formula & space group & method & e-ph resistivity at 300 K (I ∥ ab) [μΩ-cm] & ρ$_{c}$ (phonon-limited, 300 K) [μΩ-cm] & λ & electronic MFP λ$_{e}$ (T = 300 K) [nm] & measured \\
\hline
RuIrNiAl3 & P3m1 & r²SCAN & 8.847 & 8.315 & 0.221 & 29.26 & - \\
ordered Ba$_{2}$Sb$_{0.5}$P$_{0.5}$ & P4/mmm & r²SCAN & 76.97 & 66.96 & 0.284 & 5.901 & - \\
hafnium tantalum nitride (HfTa$_{2}$N) & P4/nmm & r²SCAN & 29.95 & 48.08 & 0.629 & 3.502 & - \\
nickel monoboride & I4$_{1}$/amd & GGA-PBEsol & 27.43 & 41.97 & 0.473 & 3.874 & NiB (Cmcm): resistivity = 50 μΩ cm (295 K) \\